DFT results

Compound; Symmetry; Case; lab value; Method; Result
TiZnCsOF5; Imma, #74; -; -; r2SCAN+rVV10; volume per atom 15 A^3/atom
Cu2Nd4O7; C2/m, #12; -; -; r2SCAN+U; volume per atom 15 A^3/atom
Rh4Mn; I4/m, #87; -; -; DFT-r2SCAN; "shear modulus G 123 GPa; Young's modulus of elasticity 314 GPa"
Y3As2Te; P-3m1; -; -; DFT-r2SCAN; "spin polarization of the current (negative for minority spin) 0.00 %; lowest intraband plasma frequency over all polarization directions 2.07 eV; largest plasma energy ħω_p along any direction 3.90 eV; ρ0λ 30.3 10⁻¹⁶ Ω m²; resistivity × electron MFP, best axis 23.2 10⁻¹⁶ Ω m²; resistivity–mean free path product along the least favorable axis 78.7 10⁻¹⁶ Ω m²"
WNbSe4; Pmmn, #59; -; -; r2SCAN, from the optical spectrum; Drude plasma frequency 2.00 eV
CrB-type CoY; -; -; CoY (amorphous): saturation moment per atom = 0.3 μB (film, 4.2 K); DFT-r2SCAN; net magnetization 0.0 Bohr magnetons per atom
Zn2Ni2Ge; P-3m1, #164; -; -; DFT-r2SCAN; volume per atom 13 A^3/atom
CuKO2; Cmcm, #63; pH: 7; -; a Pourbaix diagram (r2SCAN+U, with tabulated energies of ions and oxides); "thermodynamic driving force for aqueous decomposition at pH 7 and a potential of 1.23 V 0.35 eV per atom; mole fraction of constituent elements other than O and H leached or evolved as gas at 1.23 V, pH 7 50 %; volume of O-bearing solid corrosion products normalized to the volume of material consumed (pH 7, 1.23 V) 0.3"
In4Sb2Se9; P-3c1, #165; -; -; DFT-HSE06; ΔHf -0.4 eV per atom
LaMg4Cu; P-62m; (30-31) surface; -; DFT-r2SCAN; surface energy 1.0 J/m²
(110) TlDy3S surface; Pnma, #62; -; -; r2SCAN+rVV10; surface energy 1.3 J/m²
SnHfO4; P2/c, #13; -; -; r2SCANh; calculated band gap 5.1 eV
LuOF; P21/c; -; -; DFT-HSE06; calculated band gap 6.5 eV
SrSiN2; P2_1/c, #14; -; -; Boltzmann equation in r2SCAN; "fractional contribution of intermode tunnelling to κph at room temperature from the phonon Boltzmann equation in r2SCAN 8.60 %; κL anisotropy (max/min) at room temperature from the r²SCAN phonon BTE 1.79; minimum principal component of κph(300 K) from the BTE at the r²SCAN level 3.03 W/mK; mean relative phonon linewidth at room temperature (BTE, r2SCAN) 1.97 %; κl,avg at room temperature (r²SCAN) 4.31 W/mK"
GdSeF; P4/nmm, #129; -; -; DFT-r2SCAN; "density 7.71 g/cm^3; decomposition energy (negative if stable) -5 meV atom⁻¹; cohesive energy of the solid 5.63 eV per atom"
MgAg2GeO4; I-4, #82; -; -; harmonic phonons in HSE06 (as a correction to r2SCAN's); "HSE06 mean phonon frequency ⟨ω⟩ 320 cm-1; zero-point vibrational energy calculated with HSE06 59.5 meV atom⁻¹; HSE06-calculated lowest vibrational frequency among modes that double the unit cell (negative for an unstable mode) 34 cm-1; maximum phonon frequency (HSE06) 794 cm-1"